We ran r2SCAN+rVV10 on RbInSb2 (P42/ncm) and found that its magnetic moment is 0.00 μ_B/atom. When K6CuSi2O8 (P-1) is calculated with r2SCAN meta-GGA, the magnetic moment is 0.00 μ_B/atom. We ran r2SCAN meta-GGA on Mn7O8(AsO4) (P-4m2) (remark: the magnetic order is undecided) and found that its magnetic moment is 1.50 μ_B/atom. When ordered V2In0.5Al0.5C (P-6m2) is calculated with r2SCAN meta-GGA, the magnetic moment is 0.00 μ_B/atom. When Pd2ZrS4 (I41/a) is calculated with r2SCAN meta-GGA, the magnetic moment is 0.00 μ_B/atom. We ran r2SCAN meta-GGA on TlF3 (Pm-3m) and found that its magnetic moment is 0.00 μ_B/atom. When Ba3Tm2O6 (Cmcm) is calculated with HSE06 hybrid DFT (remark: 4f moments left out), the magnetic moment is 0.00 μ_B/atom. We ran r2SCAN+U on Na2LiMoF6 (P21/c) (remark: the magnetic order is undecided) and found that its magnetic moment is 0.30 μ_B/atom. We ran r2SCAN meta-GGA on Na2RhH7 (Cmcm) and found that its magnetic moment is 0.00 μ_B/atom. We ran r2SCAN+rVV10 on RbCr3O8 (C2/m) and found that its magnetic moment is 0.00 μ_B/atom. When Na2CdCl4 (Cmmm) is calculated with r2SCAN+rVV10, the magnetic moment is 0.00 μ_B/atom. We ran DFT (PBE) on gamma-Li3PS4 and found that its magnetic moment is 0.00 μ_B/atom. We ran DFT (PBE) on W3SbS4Br (P31m) and found that its magnetic moment is 0.00 μ_B/atom. We ran r2SCAN meta-GGA on Ca2LuCu4 (R-3m) and found that its magnetic moment is 0.00 μ_B/atom. We ran r2SCAN+rVV10 on WSBr (F-43m) and found that its magnetic moment is 0.00 μ_B/atom. We ran DFT (PBE) on CrTi2O6 (P42/mnm) and found that its magnetic moment is 0.22 μ_B/atom. When Tl2BaSnTe4 (I-42m) is calculated with r2SCAN+rVV10, the magnetic moment is 0.00 μ_B/atom. We ran r2SCAN meta-GGA on GdFe4Zn2Al6 (Immm) and found that its magnetic moment is 0.08 μ_B/atom. We ran r2SCAN meta-GGA on YCo4Ga (Cmmm) and found that its magnetic moment is 0.00 μ_B/atom. Experimentally, YCo4Ga (alloy, P6/mmm) has a saturation moment per atom of 0.7167 μB (4 K, magnetisation to 9 T). When Na2BaSnS4 (Fddd) is calculated with DFT (PBE), the magnetic moment is 0.00 μ_B/atom. We ran r2SCAN+D3 on Ir2TeI4 (Cm) and found that its magnetic moment is 0.00 μ_B/atom. We ran DFT (PBE) on LiVFeSi (F-43m) and found that its magnetic moment is 0.00 μ_B/atom. We ran r2SCAN meta-GGA on ordered USe0.75S1.25 (Pm) and found that its magnetic moment is 0.33 μ_B/atom. We ran r2SCAN+U on TlCr2O4 (Fd-3m) (remark: the magnetic order is undecided) and found that its magnetic moment is 0.00 μ_B/atom. When CuCr2O4(SO4)2 (P21/c) is calculated with r2SCAN meta-GGA (remark: the magnetic order is undecided), the magnetic moment is 0.06 μ_B/atom. We ran r2SCAN meta-GGA on TaW2 (P-3m1) and found that its magnetic moment is 0.00 μ_B/atom. When pyrochlore Hg2Os2O7 is calculated with r2SCAN meta-GGA, the magnetic moment is 0.00 μ_B/atom. We ran r2SCAN meta-GGA on La2Pd2O5 (P42/m) and found that its magnetic moment is 0.00 μ_B/atom. When Ra3MoO6 (C2/m) is calculated with r2SCAN meta-GGA, the magnetic moment is 0.00 μ_B/atom. We ran r2SCAN+rVV10 on Ge2SiSe3 (Cm) and found that its magnetic moment is 0.00 μ_B/atom. We ran r2SCAN meta-GGA on GdAlO3 perovskite (Pnma) and found that its magnetic moment is 0.00 μ_B/atom. We ran r2SCAN+U on Sr4ZnTiOs2O12 (P-1) and found that its magnetic moment is 0.00 μ_B/atom.